Within DD-r2SCANH, ordered Mg0.5Zn0.5Te (space group P-4m2, no. 115) (+2.4% uniaxial strain along [001]) is found to have a calculated lowest direct band-gap energy E_dir of 2.813 eV. ordered AlAs0.25Sb0.75 (space group P3m1, no. 156) (+1.5% uniaxial strain along [0001]) was studied in r²SCAN, where its a equals 4.260 angstrom, its c equals 14.30 angstrom, its mass density equals 4.050 g/cm^3, its mean nearest-neighbor separation equals 2.601 angstrom, its minimum first-shell distance around As equals 2.498 angstrom and its maximum first-shell As–neighbour separation r_max equals 2.572 angstrom. Within r²SCAN, NaAuBaTeSe (space group P2, no. 3) (remark: doubtful) is found to have a directional harmonic mean hole mass ⟨1/m_h*⟩⁻¹ of 0.736 m_0. Experiment gives unstrained InTe (tetragonal TlSe-type, I4/mcm) a band gap of 0.4 eV (77 K, scanning tunnelling spectroscopy). Within HSE06+D3(BJ), InTe (indium(II) telluride) (space group R-3m, no. 166) (-2.4% biaxial strain in the (0001) plane) is found to have a calculated band-gap energy of 1.15 eV. Within PBEsol, Sc2S2O6ClF (space group Pm, no. 6) (on the lattice of Sc2Se2O6ClF) is found to have a wavenumber of the lowest-lying optical phonon at the Brillouin zone centre (negative if imaginary) of 75.85 cm-1, an orientationally averaged electronic relative permittivity ε_r,∞ of 3.232 and an isotropically averaged refractive index n(λ → ∞) of 1.798. When KNi2Se2 (I4/mmm) at ambient pressure is measured, the volume is 20.49 Å³/atom (diffraction). Within HISS, KNi2Se2 (space group I4/mmm, no. 139) (at 4 GPa) (remark: doubtful: it relaxed to a cell whose proportions differ from the given one's by over 8%) is found to have a volume of 18.7 A^3/atom. HfZr2Ru3 (space group P4/mmm) was studied in HSE06, where its bulk modulus B_0 equals 203 GPa. InAl2P3 (space group Imm2, no. 44) (at 3 GPa) was studied in PBEsol, where its volume equals 21.2 A^3/atom.